Computed values

* BaBiSbSe₂ (P2₁/m, monoclinic): r2SCAN volumetric mass density 5.87 g/cm³, energy relative to the most stable decomposition products 46 meV/atom, cohesive energy Ec 3.46 eV/atom, DOS at the Fermi level 0.03 per eV per atom
* Ge₂TaO₆ (P2₁/c, monoclinic): r2SCAN ΔEf -2.22 eV/atom
* NiMoN2 (P63/mmc): r2SCAN highest magnetic moment on any atom 1.37 μ_B, volume magnetization μ0M 0.00 T, magnitude of the spin polarisation P at the Fermi energy 0.00 %, ferromagnetic stabilization energy relative to the lowest competing magnetic order -114 meV per magnetic atom
* Ba₂NiGe₂P₅ (C2/m, monoclinic): r2SCAN magnetic moment 0.00 μ_B/atom
* LiZn₂ScS₄ (P3̄m1, trigonal): r2SCAN+rVV10 modulus of elasticity in shear 32 GPa, Young's modulus E 82 GPa
* RaMn₂N₂ (I4/m, tetragonal): r2SCAN ΔEf -0.50 eV/atom
* Ti₂Co₃RhSn₂ (Pn3̄m, cubic): r2SCAN highest magnetic moment on any atom 1.40 μ_B, volume magnetization μ0M 0.40 T, magnitude of the spin polarisation P at the Fermi energy 100 %, ferromagnetic stabilization energy relative to the lowest competing magnetic order 94 meV per magnetic atom
* Mg₃NTe₂ (P2₁/m, monoclinic): r2SCAN+rVV10 average volume per atom 22.9 Å³/atom
* Li₂Hg₂Te₃ (R3̄m, rhombohedral): optB86b-vdW calculated bandgap 0.00 eV
* Ga₂C₂ON₄ (P1, triclinic): r2SCAN+rVV10 average volume per atom 14.2 Å³/atom
* Cr₃Th₄N₈(101) surface (I4/mmm, tetragonal): PBEsol E_surf 1.76 J/m^2
* KNbSe₂ (P6₃/mmc, hexagonal): r2SCAN average volume per atom 22.9 Å³/atom; vs observed: volume 22.34 Å³/atom (diffraction)